{"compound": "orthorhombic Sc3Ir2Cu", "space_group": "No. 65", "method": "r²SCAN, from the optical spectrum", "free-carrier plasma frequency ωp [eV]": 5.13}
{"compound": "Cu3Mo2O9", "space_group": "P-1", "experimental value": "Cu3Mo2O9 (Pna21): volume 13.74 Å³/atom (diffraction)", "method": "r²SCAN+U", "mean atomic volume [A^3/atom]": 13.4}
{"compound": "laitakarite (Bi4Se3)", "method": "r²SCAN+rVV10", "modulus of rigidity [GPa]": 20, "Young's modulus E [GPa]": 51}
{"compound": "monoclinic ScZr5N4", "space_group": "No. 12", "method": "r2SCAN", "calculated E_gap [eV]": 0.00}
{"compound": "monoclinic AlNbO4", "space_group": "C2/m", "experimental value": "thermal conductivity 2 W/(m K) (polycrystal, 90.6% dense, 298 K, laser flash with DSC heat capacity)", "method": "HSE06", "HSE06 lattice thermal conductivity in the a direction at 300 K from the phonon BTE [W/mK]": 15.08, "lattice thermal conductivity along the b axis at 300 K from the Boltzmann transport equation with HSE06 [W/mK]": 21.73, "component of the lattice thermal conductivity tensor along c at 300 K (DFT-HSE06, BTE) [W/mK]": 15.26, "phonon mean free path at 50% cumulative lattice thermal conductivity at 300 K (BTE, HSE06) [nm]": 75.2, "directionally averaged lattice thermal conductivity κL of the isotopically pure crystal at 300 K from the HSE06 phonon BTE [W/mK]": 17.40, "proportion of heat-carrying phonon scattering due to 4-phonon interactions at 300 K (Peierls-Boltzmann equation, HSE06 hybrid functional) [%]": 3.1}
{"compound": "orthorhombic Ti2S", "space_group": "No. 58", "method": "r²SCAN, from the Fermi surface", "average plasma frequency ωp [eV]": 2.20}
{"compound": "KTaWO6", "space_group": "Ima2", "method": "r²SCAN+rVV10", "compression modulus [GPa]": 96}
{"compound": "monoclinic ZrSnF6", "space_group": "No. 13", "method": "PBE0", "heat of formation [eV atom⁻¹]": -3.32}
{"compound": "cubic LiTCB (LiBC4N4)", "space_group": "No. 215", "method": "G0W0 with the Bethe-Salpeter equation (from r²SCAN)", "lowest G₀W₀-BSE excitation energy at Q = 0 [eV]": 7.06, "calculated binding energy of the exciton associated with the optical gap [eV]": 3.94}
{"compound": "ScV5Ge5", "space_group": "C2/m", "method": "r²SCAN, with independent particles", "film k at 365 nm": 2.27, "n (film, λ = 365 nm)": 2.99}
{"compound": "hexagonal CaLuHg6 (30-31)", "space_group": "No. 187", "method": "r2SCAN", "surface energy γ [J m-2]": 0.63}
{"compound": "CaAl2SnAs4", "space_group": "I-42m", "method": "r²SCAN+rVV10", "mass per unit volume [g cm⁻³]": 3.98, "E_compound − E_competing phases [meV atom⁻¹]": 155, "cohesive energy per atom [eV atom⁻¹]": 3.69}
{"compound": "orthorhombic Y3GaS6", "space_group": "No. 36", "method": "r²SCAN+rVV10", "mass per unit volume [g cm⁻³]": 3.88, "E_compound − E_competing phases [meV atom⁻¹]": -10, "cohesive energy per atom [eV atom⁻¹]": 5.49}
{"compound": "orthorhombic Ca2GaPN4", "space_group": "No. 31", "method": "HSE06", "mean atomic volume [A^3/atom]": 13.1}
{"compound": "monoclinic Cu2CdSiTeS3", "space_group": "No. 8", "method": "r2SCAN", "r2SCAN electronic dielectric constant": 7.74}
{"compound": "monoclinic Ag2GeS3", "space_group": "No. 14", "method": "r2SCAN", "modulus of rigidity [GPa]": 10, "Young's modulus E [GPa]": 26}